We ran r2SCAN meta-GGA on the neutral V_Sn defect in hexagonal magnesium tin nitride (MgSnN2) (space group No. 187) (32-atom supercell, referenced to the pure elements) (remark: doubtful: it includes the strain energy of another functional's geometry) and found that its ΔE_f is 7.55 eV.

We ran r2SCAN meta-GGA on the neutral V_Ba defect in trigonal barium nitride Ba3N (space group No. 162) (periodic cell with 24 atoms) and found that its mean radial displacement of the defect's first coordination shell (positive outward) is 0.353 Å and its largest atomic shift in the host crystal is 0.360 Å.

We ran DFT (PBEsol) on the (111) surface of C (space group Fd-3m) (8.2 Å film, hydrogen-capped) and found that its ionisation energy is 3.70 eV.

We ran DFT (PBEsol) on the Ge_Si defect in quartz (silica) (space group No. 154) (1/9 substitution) and found that its substitution energy E_sub is 3.72 eV.

We ran DFT-LDA on the (010) surface of orthorhombic palladium disulfide (PdS2) (space group No. 61) (8.4 Å slab) and found that its work function is 5.15 eV.

We ran DFT (PBEsol) on L12 Pt3Pb (space group Pm-3m) and found that its a-axis length is 4.067 Å. In experiments on it, a = 4.04 Å (L1_2 (AuCu3 type)).

We ran HSE06@PBE on MgZn3O4 (space group Cm) and found that its theoretical minimum direct band gap is 2.995 eV. In the lab, MgZn3O4 (alloy, P63mc) shows a band gap of 3.83 eV (film, optical absorption).

We ran PET-OMat-S (machine-learned potential) on monoclinic PtNiGeSi (space group No. 11) and found that its cell volume per atom is 14.7 Å3/atom.

When Ga2PSb (space group P3m1) is calculated with r2SCAN meta-GGA, the cell volume per atom is 24.4 Å3/atom.

When a thin film exposing the (10-10) face of aluminum nitride (AlN) (roughly 14 angstroms thick) is calculated with DFT (PBE), the a-axis length is 3.132 Å, the unit-cell edge length b is 5.025 Å, the ⟨d_NN⟩ is 1.860 Å and the out-of-plane distance between the outermost atoms is 11.63 Å.

When the neutral Nb_W defect (site 1 of 2) in orthorhombic tantalum niobium tungsten selenide TaNbW2Se8 (space group No. 25) (24-atom supercell, referenced to the pure elements) is calculated with DFT (PBE) (remark: doubtful: it includes the strain energy of another functional's geometry), the ΔE_f is -0.86 eV.

When orthorhombic Co-Cu-Ag-Sn compound Co3CuAg2Sn2 (space group No. 25) is calculated with DFT (PBE), the DOS within ~0.4 eV of E_F is 0.933 states/eV per atom, the DOS spin polarization near E_F is -52.37 % and the maximum local spin moment is 1.229 Bohr magnetons.

We ran PBE0 on the neutral V_Te defect in trigonal CdZnSeTe (space group No. 156) (periodic cell with 36 atoms) and found that its theoretical largest energy gap near the Fermi level is 2.793 eV and its theoretical HOMO-LUMO gap is 2.793 eV.

We ran DFT (PBEsol) on a (110) film of FeCo (about 8 Å thick, with Ni for the outermost Co) and found that its DOS spin polarization near E_F is -66.04 % and its maximum local spin moment is 2.960 Bohr magnetons.

We ran r2SCAN meta-GGA on a neutral C interstitial in WMoN2 (space group P3m1) (36-atom cell, from the pure elements) and found that its ΔE_f is 0.60 eV.

When the (001) surface of rock-salt CdS (space group Fm-3m) (5.4 Å film) is calculated with HSE06 hybrid DFT, the theoretical minimum direct band gap is 2.973 eV. In the lab, bulk CdS (P63mc) shows a band gap of 2.4 eV (295 K).

When GaAl2AsSb2 (space group P3m1) is calculated with PET-OMat-S (machine-learned potential), the minimum optical phonon frequency ω_min at the Γ point (imaginary modes negative) is 43.39 cm^-1.

We ran DFT (PBE) on the (100) surface of tetragonal barium nickel sulfide BaNiS2 (space group No. 129) (4.3 Å slab) and found that its specific surface energy is 0.58 J/m².

We ran DFT (PBEsol) on the neutral Ti_Pb defect in tetragonal lead titanate (30-atom supercell, referenced to the pure elements) and found that its ΔE_f is -1.44 eV.

When the (100) surface of LaAgOS (space group P4/nmm) (16.4 Å film) is calculated with DFT (PBEsol), the ionisation energy is 3.92 eV.

We ran PET-MAD-S 1.6 (machine-learned potential) on tetragonal indium gallium telluride In3GaTe4 (space group No. 121) and found that its cell volume per atom is 32.0 Å3/atom.

When the (010) surface of orthorhombic hafnium titanium silicide HfTiSi4 (space group No. 38) (5.4 Å slab) is calculated with DFT (PBEsol) (remark: doubtful: it includes the strain energy of another functional's geometry), the specific surface energy is 2.27 J/m².

When the (010) surface of ZrTaMo (space group Cmmm) (20.8 Å film) is calculated with DFT (PBE), the work function is 4.20 eV.

We ran DFT-LDA on trigonal GeSi2 (space group No. 156) and found that its a-axis length is 3.873 Å and its length of lattice vector c is 18.96 Å.

We ran DFT-LDA on Ba2Sr2MoRuO8 (space group Amm2) and found that its mass density is 6.555 g/cm³, its ⟨d_NN⟩ is 2.136 Å, its a-axis length is 5.491 Å, its unit-cell edge length b is 5.494 Å, its length of lattice vector c is 13.01 Å and its avg. distance from Ru to its 6 NNs is 2.020 Å.

When monoclinic Sc2AlInGa2N6 (space group No. 5) is calculated with SevenNet-l3i5 (machine-learned potential), the ΔE_f is -0.77 eV atom⁻¹.

We ran MACE-MPA-0 (machine-learned potential) on a neutral Ge-on-Ga antisite (next to 1 Ga and 3 Te) in CaGa2GeTe (space group P63mc) (30-atom cell, from the pure elements) and found that its ΔE_f is 0.79 eV.

When the (10-10) surface of omega-phase titanium (6.6 Å slab) is calculated with rev-vdW-DF2, the work function is 3.69 eV. When Ti (P63/mmc) is measured, the work function is 4.33 eV (clean surface in vacuum).

When the (10-10) surface of wurtzite aluminum phosphide (space group No. 186) (13.5 Å slab) is calculated with LAK, the electron affinity χ is 3.68 eV.

We ran DFT (PBE) on monoclinic cesium silver copper oxide Cs2AgCuO2 (space group No. 12) (remark: doubtful) and found that its electron effective mass m* is 1.73 mₑ.

We ran PET-OMAD-S (machine-learned potential) on orthorhombic hafnium tantalum niobium carbide HfTaNbC3 (space group No. 44) and found that its bulk modulus K is 272 GPa.

When monoclinic Ga2Al5PAs6 (space group No. 8) is calculated with GFN1-xTB (tight binding), the speed of sound (shear waves, polycrystal) is 2.734 km/s and the Debye temperature derived from elastic moduli is 323.4 K.